First-principles data

## PtRh (space group P4/mmm), +1.6% biaxial strain in the (110) plane
DFT-PBEsol results
V/N: 14 A^3/atom

## Au3Co (space group Pm-3m)
PET-OMat-S (machine-learned potential) results
remark: not the ground state
V/N: 17 A^3/atom

## RuZrPbBaO6 (space group P4mm)
DFT-PBE results
V/N: 14 A^3/atom

## MoSi2C3 (space group P3m1), +1% biaxial strain in the (0001) plane
PET-OMat-S (machine-learned potential) results
V/N: 11 A^3/atom

## ScBN2 (space group P4/mmm)
DFT-PBE results
V/N: 9 A^3/atom

## InNaTe2 (space group I4/mcm), at 1 GPa
DFT-PBEsol results
V/N: 29 A^3/atom
experiment: InNaTe2 (I4/mcm) at ambient pressure: volume 31.53 Å³/atom (diffraction)

## FeB-type HfSi
MACE-MPA-0 (machine-learned potential) results
V/N: 17 A^3/atom
experiment: volume 16.97 Å³/atom (diffraction)

## Cd5HgS3Se3 (space group P3m1)
DFT-PBEsol results
V/N: 26 A^3/atom